compound; symmetry; system; functional; remark; ionization energy [eV]; expt.
bismuth disulfide (BiS2); C2/m, no. 12; (0 1 0) facet, BiS2-terminated, with BiS2 beneath, from the bulk band edges; HSE06; -; 5.56; -
Magnéli phase Ti6O11; -; (0 1 0) facet, O-terminated, with TiO beneath, from the bulk band edges; HSE06; -; 4.43; -
GdFeO3-type BiRhO3; -; (0 1 0) facet, terminated by half a plane of BiO, with O beneath, from the bulk band edges; HSE06; -; 4.82; -
CuGaGeTe4; I-4; (100) surface, ending in 2 Te over CuGaGe, from the bulk band edges; r2SCAN+rVV10; -; 4.56; -
Pd(NO3)2; P21/c; (10-1) surface, ending in half a plane of O over N, O, half a plane of O, half a plane of O, Pd, N, O, half a plane of O and 2 O, from the bulk band edges; HSE06; -; 8.21; -
Ba12FeSi3S20; Pm; (012) surface, ending in Ba over Ba and S, from the bulk band edges; r2SCAN+rVV10; -; 4.33; -
lanthanum fluoride (LaF3); Pmmn, no. 59; (0 1 0) facet, terminated by half a plane of F, with LaF beneath, from the bulk band edges; HSE06; -; 9.79; LaF3 (P-3c1): ionisation energy 11.7 eV (film, ultraviolet photoemission threshold)
foordite (tin niobate); -; (1 0 0) facet, terminated by half a plane of Sn, with O beneath, from the bulk band edges; r²SCAN; -; 5.25; -
CsDyCdTe3; Cmcm; (021) surface, ending in half a plane of Dy over Te, from the bulk band edges; HSE06; 4f levels left out; 4.23; -
ScMoF6; Fm-3m; (100) surface, ending in half a plane of F over ScMoF4 and 2 F, from the bulk band edges; HSE06; -; 7.87; -
BaMnO(BO3); Pnma; (101) surface, ending in O (out of BaO3) over B, Ba, BaO2 (out of BaO3) and O, from the bulk band edges; HSE06; -; 5.04; -
C14H18Cu2N2O14; P-1, no. 2; (0 1 0) facet, terminated by H (out of HO), with CH (out of CuCHO), 2 H, C, HO2N, 2 H, ON (out of HO2N), C, half a plane of H and CuCHO beneath, from the bulk band edges; r2SCAN+rVV10; -; 5.40; -